First-principles data

- HfTaNbC3 in P3m1, #156: MS2 (remark: doubtful: it includes the strain energy of another functional's geometry) energy of formation -0.74 eV per atom
- InGa3P2Sb2 in Pm, #6: MACE-MPA-0 (machine-learned potential) lowest optical phonon at the zone centre (negative if imaginary) 41.58 cm⁻¹
- MnCoP in P-62m: PET-OMat-S (machine-learned potential) volume 11.3 Å³ per atom [expt.: MnCoP (Pnma): volume = 11.64 Å³/atom (diffraction)]
- MnAgAl2 in P4/mmm: PBE density of states within about 0.2 eV of the Fermi level 0.456 states/eV per atom, mean Fermi velocity 4.290 10⁵ m/s, spin polarisation near the Fermi level -10.15 %, largest spin moment on one atom 2.094 μB
- fcc Fe: PW91 (remark: not the ground state) volume 10.6 Å³ per atom [expt.: volume = 11.58 Å³/atom (diffraction)]
- InGaSe2, two-dimensional structure, +1.5% biaxial strain in its plane: PBEsol calculated band gap 1.11 eV
- Mn2HgSi in Pmmm, #47, on the lattice of Mn2HgGe: PBE calculated band gap 0.00 eV
- CdSn3O4, sheet, -1% uniaxial strain in its plane, at right angles to a shortest lattice vector: LDA calculated smallest direct gap 1.893 eV
- TiCr3Al2C2 in P3m1, #156, +2.4% uniaxial strain along [11-20], other dimensions held: PBEsol calculated band gap 0.00 eV
- Sb2S in Cmce, #64, at 2 GPa: SevenNet-0 (machine-learned potential) volume 25.8 Å³ per atom
- HfMoFe2Sb2 in R3m, #160, +1.5% biaxial strain in the (0001) plane: PBEsol strain normal to the (0001) plane -1.338 %
- Zr2Ir in I4/mcm, #140, +1% biaxial strain in the (001) plane: r2SCAN strain normal to the (001) plane -0.743 %
- WVS2Se2 in P3m1, #156, on the lattice of WMoS2Se2: HSE06 largest spin moment on one atom 1.034 μB
- La2AuAgSb4 in P-4m2, #115: PET-OMat-S (machine-learned potential) energy of formation -0.76 eV per atom
- MgAl in R-3m, #166: PBE density of states within about 0.2 eV of the Fermi level 0.398 states/eV per atom, mean Fermi velocity 12.28 10⁵ m/s
- HfTiCl8 in P2, #3, -1.5% uniaxial strain along [001]: PBE+D3(BJ) calculated smallest direct gap 2.443 eV
- Zr2AgCuSi4 in P-4m2, -0.5% uniaxial strain along [110]: PET-OMat-S (machine-learned potential) volume 16.3 Å³ per atom
- NiWNb2Mo4 in P4/mmm, +0.5% biaxial strain in the (001) plane: PBE density of states at the Fermi level 1.256 states/eV per atom, mean in-plane stress, positive in tension 1.777 GPa
- Ba2ZrTiO6 in Fm-3m, #225: PBE volume 14.1 Å³ per atom
- Fe6NiPt in P4/mmm, #123: PET-OMat-S (machine-learned potential) (remark: doubtful: it relaxed to a cell whose proportions differ from the given one's by over 8%) volume 12.3 Å³ per atom
- TaCoNiSi2 in I-4m2: SevenNet-0 (machine-learned potential) (remark: doubtful: it relaxed to a cell whose proportions differ from the given one's by over 8%) volume 12.9 Å³ per atom
- VCo2 in P-3m1, #164, on the lattice of VCr2: PBEsol density of states at the Fermi level 1.347 states/eV per atom, mean Fermi velocity 2.100 10⁵ m/s, spin polarisation near the Fermi level -22.23 %, largest spin moment on one atom 1.001 μB
- CoVO4 in Cmmm, #65, -1% biaxial strain in the (100) plane: PBE volume 9.2 Å³ per atom
- C15 NbCo2: LDA (VWN) density of states within about 0.2 eV of the Fermi level 1.626 states/eV per atom, largest spin moment on one atom 0.000 μB